With PBE, we obtain for Na₆ZnSn₂ (C2/m, monoclinic) an energy of formation of -0.16 eV per atom.
Calculations on PtPdGeSi (Cc, monoclinic) with PBE yield a density of states within about 0.4 eV of the Fermi level of 0.261 states/eV per atom.
With LDA, we obtain for TiSi₄C₅ (R3m, rhombohedral) (under an applied pressure of 2 GPa) a volume of 10.6 Å³ per atom.
With PBE, we obtain for B2 CoFe (Pm-3m) a lattice constant a of 2.841 Å, a density of 8.308 g/cm³, a mean distance to the nearest neighbour of 2.461 Å, a shortest distance from Fe to its first shell of neighbours of 2.461 Å and a longest distance from Fe to its first shell of neighbours of 2.461 Å. In the lab, CoFe (Pm-3m) shows a = 2.86 Å (wairauite) and a density of 8.23 g/cm³ (wairauite, calculated from X-ray cell).
Calculations on Ba2LaTaO6 (R-3) (+3% biaxial strain in the (0001) plane) with HSE06@PBE yield a computed band gap of 5.00 eV.
With PBE, we obtain for tetragonal perovskite SrRuO₃ (I4/mcm, tetragonal) (-2.4% biaxial strain parallel to (100), zero out-of-plane strain) a mean distance to the nearest neighbour of 2.076 Å, a shortest distance from O to its first shell of neighbours of 1.960 Å and a longest distance from O to its first shell of neighbours of 1.977 Å.
With PBEsol, we obtain for MgZn₃O₄ (P3m1, trigonal) (-0.5% (10-10) biaxial strain) a mean electron mass of 0.21 electron masses.
With PBE, we obtain for CrCoNi₂B₄ (Pm, monoclinic) (-1.5% (001) biaxial strain) a density of states within about 0.2 eV of the Fermi level of 0.558 states/eV per atom, an energy relative to the unstrained cell of 4.544 meV/atom and a mean in-plane stress, positive in tension of -5.793 GPa.
Calculations on Sc₂InGaO₆ (R3, rhombohedral) (+3% [1-100] uniaxial strain) with LDA yield a mean electron mass of 0.43 electron masses.
With PBEsol, we obtain for Ge a density of states within about 0.2 eV of the Fermi level of 0.018 states/eV per atom, a shear modulus (Hill average) of 47.55 GPa, a Young's modulus (Hill average) of 115.8 GPa, an energy relative to the Pm-3m structure of -184.3 meV/atom, a Poisson's ratio (Hill average) of 0.218 and a Vickers hardness (empirical estimate) of 7.179 GPa. Experimentally, it has a shear modulus of 54.8 GPa, a Young's modulus of 131.6 GPa (isotropic aggregate from single-crystal elastic data), a Poisson's ratio of 0.207 (isotropic average of measured elastic constants) and a Knoop hardness of 750 kgf/mm².
With PBEsol, we obtain for AgPrH₂ (P-3m1, trigonal) (under an applied pressure of 1.5 GPa) a density of states within about 0.2 eV of the Fermi level of 2.130 states/eV per atom, a spin polarisation near the Fermi level of 94.50 % and a largest spin moment on one atom of 1.790 μB.
Calculations on a sheet of BSb (biaxial in-plane strain ε = +2%) with PBE yield an electron affinity of 4.31 eV.